Calculated properties

AuGaCl4 (space group C2/m)
functional: RPBE
remark: doubtful: it includes the strain energy of another functional's geometry
formation energy per atom: -0.58 eV/atom

BiI3 (space group P-31m)
functional: PET-OMat-S+D3(BJ) (machine-learned potential)
formation energy per atom: -0.78 eV/atom
experiment: BiI3 (R-3): formation enthalpy -150.6 kJ/mol (298 K)

WV3Se4Te4 (space group P3m1)
functional: LDA
remark: doubtful: it includes the strain energy of another functional's geometry
formation energy per atom: -0.41 eV/atom

CsCl-type HgMn
functional: PET-OMat-S (machine-learned potential)
formation energy per atom: 0.31 eV/atom
experiment: formation enthalpy -1 kcal/mol

Hf5InN6 (space group C2/m)
functional: PBE
remark: doubtful: it includes the strain energy of another functional's geometry
formation energy per atom: -1.23 eV/atom

MnVO3 (space group R3c)
functional: PBEsol
formation energy per atom: -2.02 eV/atom

KBiZr2Se6 (space group P4/mmm)
functional: r²SCAN
remark: doubtful: it includes the strain energy of another functional's geometry
formation energy per atom: -0.98 eV/atom

KMn7O12 (space group Im-3)
functional: PBE+U
formation energy per atom: -1.94 eV/atom

PtMoSe3Te (space group P3m1)
functional: LDA
remark: doubtful: it includes the strain energy of another functional's geometry
formation energy per atom: -0.18 eV/atom

Eu2Cd6Zn11 (space group R-3m)
functional: PBE+U
formation energy per atom: -0.15 eV/atom

PbSi (space group Fm-3m)
functional: PBEsol
remark: doubtful: it includes the strain energy of another functional's geometry
formation energy per atom: 0.50 eV/atom

SnSiO4 (space group P-3m1)
functional: PBE
formation energy per atom: -1.62 eV/atom

Mg2Ni (space group Fm-3m)
functional: vdW-DF-C09
remark: doubtful: it includes the strain energy of another functional's geometry
formation energy per atom: 0.18 eV/atom
experiment: Mg2Ni (P6222): formation enthalpy -36.3 kJ/mol (calorimetry)

RuCo2Al (space group Fm-3m)
functional: MACE-MPA-0 (machine-learned potential)
formation energy per atom: -0.11 eV/atom

Hf3SnS8 (space group P-4m2)
functional: PBE
formation energy per atom: -1.01 eV/atom

Co3AuSb8 (space group R-3)
functional: PBE
formation energy per atom: -0.11 eV/atom

TiNbS4 (space group P2_1/c)
functional: PET-OMat-S (machine-learned potential)
formation energy per atom: -1.01 eV/atom

LaTaO4 (space group Cmc21)
functional: PBEsol
formation energy per atom: -3.31 eV/atom

zinc-blende CuO
functional: MACE-MPA-0 (machine-learned potential)
formation energy per atom: -0.57 eV/atom
experiment: CuO (monoclinic, C2/c): formation enthalpy -155.2 kJ/mol (298 K)

BaPdO2 (space group P4/mmm)
functional: r²SCAN
formation energy per atom: -1.76 eV/atom

SnGe9Si6 (space group P3m1)
functional: LDA
remark: doubtful: it includes the strain energy of another functional's geometry
formation energy per atom: 0.06 eV/atom

Zr3Fe3SnSi5 (space group Immm)
functional: PBE
formation energy per atom: -0.60 eV/atom

Al4O3 (space group P2_1/m)
functional: LDA
remark: doubtful: it includes the strain energy of another functional's geometry
formation energy per atom: -2.10 eV/atom

WMoGe2Si2 (space group P4mm)
functional: MACE-MPA-0 (machine-learned potential)
formation energy per atom: -0.22 eV/atom